With optPBE-vdW, we obtain for dihafnium sulfide (Hf2S) (P6_3/mmc) (-1.2% uniaxial strain along [11-20]) (remark: without LO-TO splitting) an ω_max(Γ) of 306 1/cm.
Calculations on Hf4AuGeN2 (P-6m2) with MACE-MPA-0 (machine-learned potential) yield a shear modulus (VRH average) of 57.67 GPa, a Young's modulus (Voigt–Reuss–Hill average) of 153.3 GPa, a single-crystal elastic constant C11 of 208.6 GPa, a single-crystal elastic constant C12 of 96.04 GPa, a single-crystal elastic constant C13 of 128.4 GPa and a single-crystal elastic constant C33 of 239.6 GPa.
With HSE06, we obtain for Ba2Cr2OSe2F2 (I4/mmm) (remark: not the ground state) a formation energy of -2.4 eV per atom.
Calculations on ordered Ba0.5Sr0.25Ca0.25Se (Cmmm) with LDA yield an incompressibility of 48 GPa.
Calculations on Ti3Cu (Pm-3n) with r2SCAN+SOC (remark: doubtful: the average over energy may be far from the value at the Fermi level itself, and can even change the other way) yield a N(E) within ~0.2 eV of E_F of 1.137 states/eV per atom.
Calculations on ordered SrHf0.5Zr0.5P2 (P2/m) with BLYP yield a calculated electronic band gap of 0.0 eV.
With PBEsol, we obtain for NaI2 (C2/m) a ρ of 4.021 g/cc, a mean NN distance of 3.034 angstrom, an a-axis lattice constant of 6.451 angstrom, a b of 6.348 angstrom, a lattice parameter c of 11.22 angstrom and a lattice parameter β (conventional cell) of 95.93 degrees.
Calculations on BaSrMgMoO6 (F-43m) with PBEsol yield an ε_s of 33.
With HSE06, we obtain for In3As2 (R-3m) (on the lattice of Sc3As2) a lowest ω_opt(Γ) (< 0 if imaginary) of 55.26 1/cm.
Measurements on AlPO4 (phase not stated) find a formation enthalpy of -1733.8 kJ/mol (single crystal, 298 K). Calculations on CrVO4-type aluminum orthophosphate with LDA (remark: doubtful: it includes the strain energy of another functional's geometry) yield a formation energy of -3.0 eV per atom.
When unstrained HfGeO4 (I41/a) is measured, the volume is 10.34 Å³/atom (diffraction). With rMS-RPBEl, we obtain for hafnium germanate (HfGeO4) (Cmmm) (+2% biaxial strain in the (001) plane) a volume per atom of 11 Å3/atom.
Calculations on SrPbZnO2ICl (Cm) with optB88-vdW (remark: doubtful: it includes the strain energy of another functional's geometry) yield a formation energy of -1.9 eV per atom.
Calculations on ordered TiNbSe0.5S0.5 (Imma) with rVV10 yield a formation energy of -0.8 eV per atom.
Calculations on Cd3HgSb4As4 (R3m) (+4.5% biaxial strain in the (0001) plane) with r2SCAN yield a lowest ω_opt(Γ) (< 0 if imaginary) of 33.28 1/cm.
With PBEsol, we obtain for LaScIn2O6 (R-3) (remark: without LO-TO splitting) an ω_max(Γ) of 581 1/cm.
With LDA, we obtain for CdHg4Zn3Se8 (R3m) (remark: doubtful: it includes the strain energy of another functional's geometry) a formation energy of -0.4 eV per atom.
With PBEsol, we obtain for Rb2Ra2SO2 (C2/m) a formation energy of -1.7 eV per atom.
Calculations on ordered In0.25Ga0.75Sb0.25As0.75 (Pm) with PBEsol yield a calculated electronic band gap of 0.0 eV.
Calculations on Zr2CuSb3 (P-4m2) with r2SCAN-L (remark: doubtful: it includes the strain energy of another functional's geometry) yield a formation energy of -0.5 eV per atom.
Calculations on YNi2SiP (I4mm) with TM yield a formation energy of -1.0 eV per atom.
With B1WC, we obtain for ordered Cd0.6Zn0.4S0.2Te0.8 (Cm) a calculated minimum direct energy gap of 1.527 eV.
Calculations on B2PSb (P-4m2) with PET-MAD-S 1.6 (machine-learned potential) yield an average κ_L at 300 K of 193.3 W m⁻¹ K⁻¹, a basal-plane (⊥ c) lattice thermal conductivity at T = 300 K of 209.7 W m⁻¹ K⁻¹, a κ_L along the c axis at 300 K of 160.4 W m⁻¹ K⁻¹ and a κ_l,avg (300 K, no isotope scattering) of 256.1 W m⁻¹ K⁻¹.
Calculations on CsBeBrCl2 (Cc) with PBEsol yield a conduction-band effective mass of 0.41 m_e.
With HLE17, we obtain for PbWO5 (Cm) (remark: doubtful) a harmonic average of the effective mass of holes over crystal directions of 2.165 m_e.